Compound & Space group & Functional & V/N [Å3/atom] & experiment \\
\hline
Al2TeO6 & P42/mnm & r²SCAN & 10 & - \\
In2Se5 & P212121 & r2SCAN+D4 & 29 & - \\
CaHf4Nb6Sn4C8 & P2/m & r²SCAN & 16 & - \\
PbTa7O19 & P-6c2 & r²SCAN & 13 & - \\
Li2ZnFe2(AsO3)2(OH)2 & C2/m & r2SCAN+U & 12 & - \\
ZrGa2 & Cmmm & r²SCAN & 18 & volume 17.69 Å³/atom (diffraction) \\
Y2AgSiAs & R3m & r²SCAN & 23 & - \\
Cs2CrO4 & Pnma & r2SCAN+U & 21 & volume 20.71 Å³/atom (diffraction) \\